When Ti4CuAg intermetallic (P4/mmm) is calculated with revTPSS, the magnetic moment per atom is 0.00 Bohr magnetons per atom.
When Ho3Pd8Bi4 intermetallic (Fm-3m) is calculated with r²SCAN, the ΔE_f is -0.65 eV/atom.
We ran GGA-PBEsol on cesium gallium oxide (Cs3GaO3) (C2/m) and found that its calculated minimum vertical gap between the valence and conduction bands is 2.90 eV.
We ran r²SCAN on AgPd5Te8 (F-43m) and found that its crystal density is 7.53 g/cm³, its signed distance to the hull of all other phases (positive above) is 41 meV/atom, its cohesive energy per atom is 3.25 eV/atom and its DOS at the Fermi level is 0.62 per eV per atom.
When sodium zinc oxide (Na2ZnO2) (P21/c) is calculated with HSE, the calculated E_gap is 2.75 eV.
When La2Sn2O7 (P21/c) is calculated with r2SCAN+rVV10, the degree of elongation of the equilibrium particle shape is 1.07, the flatness of the minimum-surface-energy crystal shape is 1.1, the average surface energy γ_avg of the Wulff particle is 1.021 J m-2, the 5 nm particle formation energy is -2.560 eV/atom and the equilibrium morphology sphericity is 0.94.
When Nb3SbTe3 (P63/m) is calculated with r2SCAN+rVV10, the magnetic moment per atom is 0.00 Bohr magnetons per atom.
When the (116) surface plane of zirconium gallium germanide (ZrGaGe) (I41/amd) is calculated with r²SCAN, the electron work function is 3.97 eV.
When interstitial H in full-Heusler Ni2HfSn (Fm-3m) is calculated with r²SCAN, the binding energy of an extra hydrogen atom to the host lattice is -0.50 eV, the relaxation volume Ω_rel of an interstitial hydrogen atom is 3.5 Å3 and the net cell magnetic moment change ΔM for one added H atom is 0.00 μ_B.
We ran r²SCAN on 2H-BaCoO3 (P63/mmc) and found that its ΔE_f is -2.05 eV/atom.
When the (110) surface plane of nickel silicide (Ni7Si) (Fm-3m) is calculated with GGA-PBEsol, the surface energy σ is 2.63 J m-2.
We ran r2SCAN+rVV10 on the (010) surface of HgZn2S3 (Imm2) and found that its surface energy σ is 0.55 J m-2.
When strontium tantalum oxide (Sr4Ta2O9) (P-3c1) is calculated with HSE, the calculated minimum vertical gap between the valence and conduction bands is 5.82 eV.
We ran HSE06, as a correction to r2SCAN+rVV10 on Pb4(CO3)Br6·H2O(001) (P21/m) and found that its ionization energy I from DFT-HSE06 is 7.32 eV.
We ran PET-MAD, by classical dynamics at 300 K on barium strontium boride (Ba2SrB18) (P4/mmm) (temperature: 1600) and found that its coefficient of linear thermal expansion (CLTE) at room temperature from MD simulations using a universal machine-learning potential is 6.3 ppm/°C.
When the (0001) surface plane of tantalum vanadium silicide (Ta2V3Si) (P63/mmc) is calculated with r²SCAN, the surface energy σ is 2.91 J m-2.
When CuCd2(PO4)2 (P21/c) is calculated with r2SCAN+U, the bulk modulus B is 107 GPa.
When calcium germanide (CaGe) (Cmcm) is calculated with r²SCAN, the bulk modulus B is 52 GPa.
We ran r2SCAN+rVV10 on the (10-2) surface plane of gadolinium bismuth oxide (Gd3BiO3) (C2/m) and found that its surface energy σ is 0.93 J m-2.
When a S vacancy (VS) in ordered Mg0.75Zn0.25S (P-43m) is calculated with the study of a defect (r2SCAN, against HSE06's band edges), the defect formation energy at mid-gap under the most favorable growth conditions is 2.33 eV.
We ran the study of doping limits (r2SCAN, against HSE06's band edges) on LiGe3SbTe5 (R3m) and found that its CBM energy minus n-type Fermi-level pinning energy is 1.033 eV and its p-type pinning energy relative to the VBM is 0.26 eV.
When Al replacing Ge (AlGe) in pyrite-type GeN2 is calculated with the study of a defect (r2SCAN, against HSE06's band edges), the defect formation energy at mid-gap under the most favorable growth conditions is -0.92 eV.
When PdIn32As7P24 (Cm) is calculated with r2SCAN+rVV10, the atomic volume is 26.1 Å³/atom.
We ran the Hubbard-I limit (on PBEsol, with multiplets scaled to measurement) on europium indium oxide (Eu3InO) (Pm-3m) and found that its valence of the f ion in the Hubbard-I limit is 2.